Calculated properties

With GFN1-xTB (tight binding), we obtain for InGa2P3 in P3m1, #156 ((0001) biaxial strain, ε = +1%) an E_strain of 2.013 meV per atom and a mean in-plane stress σ_∥ (positive = tensile) of 1.362 GPa.
Experiment gives unstrained RuSi0.5Ge0.5 (alloy, P213) a band gap of 0.2 eV (electrical transport). With HSE06@PBE, we obtain for Ru2GeSi in P21, #4 ((001) biaxial strain, ε = +0.5%) (remark: doubtful: the step to a band edge, which was taken from another method's bands, may not hold here) a computed energy band gap of 0.21 eV.
With GGA-PBE, we obtain for CrFeBAs in Pmn21, #31 (using the CrFeBP cell parameters) a magnetization M of 0.47 μB/atom.
Calculations on MgZnO2 in P3m1 (P3m1 order with 33% unlike pairs) with rigid-ion Morse (force field) yield a V/N of 11.8 Å3/atom.
Calculations on In2TeS in Ima2, #46 with r²SCAN yield a unit-cell edge length a of 6.851 angstrom, a lattice parameter b of 8.376 angstrom, a c-axis length of 8.323 angstrom, a theoretical density of 5.414 g/cm^3, a mean nearest-neighbour (NN) spacing of 2.811 angstrom and a minimum first-shell distance around Te of 2.825 angstrom.
Calculations on rock-salt calcium monosulfide ([001] axis strained uniaxially by +1%) with GGA-PBEsol (remark: doubtful: it includes the strain energy of another functional's geometry) yield an E_strain of 3.190 meV per atom.
With WC, we obtain for NaCO2 in P21/c, #14 (+1% axial strain along [010] at fixed cross-section) an E_strain of 0.388 meV per atom and an axial stress under uniaxial loading (tensile positive) of 1.024 GPa.
Experimentally, BaTiO3 (Pm-3m) has a band gap of 3.41 eV (thermal gap from high-temperature equilibrium conductivity (above 600 C), conductivity minimum vs PO2). Calculations on cubic perovskite barium titanium oxide with r²SCAN yield a computed energy band gap of 2.12 eV.
Calculations on Ba2VRuO6 in P4/mmm, #123 (sheared by +1.2% between the [100] and [001] axes) with GGA-PBE yield a DOS near E_F (about ±0.2 eV) of 0.340 states/eV per atom, a maximum atom-resolved spin moment of 0.750 μB, an E_strain of 0.582 meV per atom and a τ of 1.207 GPa.
With PET-OMat-S (machine-learned potential), we obtain for CuRhAl in Pmmm, #47 a formation energy from the elements of -0.31 eV per atom.
With GGA-PBEsol, we obtain for AlGaPSb in Pm, #6 a K_0 of 66 GPa.
Calculations on lithium hexachloroniobate in R-3, #148 with GGA-PBEsol yield a V/N of 23.3 Å3/atom.
Calculations on Na2VMo2O8 in P-1 with PBE+U yield a maximum atom-resolved spin moment of 2.620 μB.
With r²SCAN, we obtain for CdZnTe2 in P3m1 a V/N of 31.6 Å3/atom.
Calculations on ScGaN2 in R-3m with GGA-PBEsol (remark: without LO-TO splitting) yield a maximum zone-center phonon frequency (no LO-TO splitting) of 638 cm-1.
With GGA-PBEsol, we obtain for Ba3Zr2TiO9 in P4/mmm, #123 a formation energy from the elements of -3.33 eV per atom.
Calculations on an atomically thin sheet of LuLaTe6 with GGA-PBEsol yield a unit-cell edge length a of 4.307 angstrom, a mean nearest-neighbour (NN) spacing of 3.102 angstrom, a thickness d from the bottommost to the topmost atom of 9.165 angstrom, a minimum first-shell distance around Te of 3.045 angstrom and a maximum first-shell bond length around tellurium of 3.359 angstrom.
With LAK, we obtain for CdZn3O4 in P3m1 (remark: doubtful: it includes the strain energy of another functional's geometry) a formation energy from the elements of -1.64 eV per atom.
Calculations on In5Sn in R32, #155 with WC (remark: doubtful: it includes the strain energy of another functional's geometry) yield a formation energy from the elements of 0.03 eV per atom.
Calculations on WMoS2Te2 in P-6m2, #187 with rVV10 (remark: without LO-TO splitting) yield a maximum zone-center phonon frequency (no LO-TO splitting) of 387 cm-1.
With MS2, we obtain for La2RuAlO6 in I4/m, #87 a magnetization M of 0.10 μB/atom.
Calculations on lead zirconate titanate 50/50 in P4/mmm, #123 with GGA-PBEsol (remark: doubtful) yield an effective mass of electrons of 0.27 m0.
With r²SCAN, we obtain for gallium(III) antimonide in R-3m, #166 (under 2 GPa) a V/N of 22.9 Å3/atom.
With PBE+U, we obtain for Ni9Cd3O16 in C2, #5 a magnetization M of 0.36 μB/atom.